DFT results

With r2SCAN+rVV10, we obtain for Hg3Na16Te8 in R-3m a net spin moment of 0.00 μB/atom.

With r2SCAN+U, we obtain for NiO2 in I41/amd a net spin moment of 0.00 μB/atom.

Calculations on RuTiGa14Bi8O36 in P2 with r2SCANh yield a V/N of 13.0 Å³/atom.

Calculations on GaScO3 in P63cm with DD-RSH-CAM with spin-orbit coupling yield a calculated lowest direct band-to-band transition energy minus band gap in DD-RSH-CAM of 0.14 eV.

Calculations on NdAlO3 in Imma with hybrid DFT (HSE06) (remark: 4f levels left out) yield a calculated band gap of 5.20 eV.

With r2SCAN+rVV10, we obtain for Pb2HfO6 in P42/mnm a shear modulus G of 71 GPa and a Young's modulus of 188 GPa.

With r2SCAN+rVV10, we obtain for Zn4Cd4SeS7 in P1 a V/N of 22.4 Å³/atom.

With hybrid DFT (HSE06), we obtain for Hf3B4O12 in I-43d a calculated smallest direct gap of 6.76 eV.

With r2SCAN+rVV10, we obtain for Ag5Al3Se6I2 in I-43m a V/N of 26.1 Å³/atom.

Calculations on the (01-13) surface plane of AcO in P-3m1 with r2SCAN+rVV10 yield a γ_surf of 0.75 J m-2.

With RPBE, we obtain for the (001) surface plane of Au2Cu6Pd4Y in Immm (remark: on the YPd2Au2 side of (001), C next to Pd, O to Au and Y) a RPBE energy barrier for dissociative chemisorption of CO2(g) of 1.26 eV, a final-state energy E_FS for CO2 dissociation (adjacent fragments, RPBE) of 0.57 eV and a transition-state energy E_TS for dissociative adsorption of CO2 with the RPBE functional of 1.26 eV.

With DFT (PBEsol), we obtain for Re4ScSi2 in P42/mnm a V/N of 15.3 Å³/atom.

Calculations on FeNi19O20 in C2/c (gap: HSE06, wavelength: 589, thickness: 500) with r2SCAN+U with independent particles and HSE06's gap, where absorption reaches 1 per μm (remark: 1.46 eV above the gap) yield a threshold energy hν for an absorption coefficient of 1 per micron of 4.23 eV.

Calculations on Hg10GdLiSe4S8 in Pc with r2SCAN+rVV10 yield a V/N of 26.5 Å³/atom.

Calculations on FeMnSi in Pnma with DFT (r2SCAN) yield a V/N of 12.2 Å³/atom.

Calculations on the (0001) surface of BiTiRuO6 in P312 with DFT (r2SCAN) yield an E_vac − E_VBM of 4.99 eV.

Calculations on Cu as a dilute alloying solute in Zr4C3N in Pm-3m with DFT (r2SCAN) yield an E_sol(Cu) of 1.92 eV, a solution energy of Cu at the solubility limit of 2.00 eV, a change in crystal volume on incorporating a single copper impurity of 9.2 Å^3 and a solution enthalpy difference (at saturation minus from the element) of 0.08 eV.

With DFT (r2SCAN), we obtain for Al3YC3 in R3m a net spin moment of 0.00 μB/atom.

With r2SCAN0, we obtain for Ruddlesden-Popper ZrSr2O4 in I4/mmm a ΔH_f of -3.41 eV/atom.

Measurements on CuInO2 (R-3m) find a volume of 13.60 Å³/atom (diffraction). Calculations on delafossite copper indium oxide with DFT (r2SCAN) yield a V/N of 13.7 Å³/atom.

In the lab, TiO (Fm-3m) shows a volume of 9.11 Å³/atom (diffraction). With DFT (r2SCAN), we obtain for TiO in R-3 a V/N of 10.6 Å³/atom.

With DFT (r2SCAN), we obtain for the (100) surface of alpha-Ce in Fm-3m a γ_surf of 1.24 J m-2.

Calculations on CoLa5S4 in I4/m with DFT (r2SCAN) yield a ΔH_f of -1.90 eV/atom.

Calculations on HfNdSbO6 in P312 with hybrid DFT (HSE06) yield a calculated density of 7.12 g/cc and an energy relative to competing phases of 39 meV atom⁻¹.

In experiments on In2S3 (I41/amd), the cohesive energy is 3.45 eV per atom (heats of formation). In experiments on In2S3 (β, I41/amd), the density is 4.61 g/cm³. Calculations on indium sulphide (In2S3) in Ia-3 with r2SCAN+rVV10 yield a calculated density of 4.74 g/cc, an energy relative to competing phases of 48 meV atom⁻¹ and an E_coh of 3.61 eV/atom.

Calculations on Hf10SnO21 in P-1 with DFT (r2SCAN) yield a V/N of 12.1 Å³/atom.

Calculations on the (100) surface plane of ZnHgSi2As4 in I-4 with r2SCAN+rVV10 yield a γ_surf of 0.78 J m-2.

As measured, Sm2O3 (monoclinic, C2/m) has a formation enthalpy of -433.9 kcal/mol (298.15 K). Calculations on Sm2O3 in P-3m1 with DFT (r2SCAN) yield a ΔH_f of -3.71 eV/atom.

With r2SCAN+rVV10, we obtain for Al3In4LiAs6Te2 in P-4m2 a calculated density of 4.84 g/cc, an energy relative to competing phases of 22 meV atom⁻¹ and an E_coh of 3.45 eV/atom.

Calculations on the (112) surface plane of CdAu7 in I4/mmm with DFT (r2SCAN) yield a γ_surf of 0.92 J m-2.

With DFT (r2SCAN), we obtain for ScIn3P4O16 in P-4m2 an incompressibility of 164 GPa.

Calculations on Be3Zn4H4Te5 in C2 with r2SCAN+rVV10 yield a ΔH_f of -0.35 eV/atom.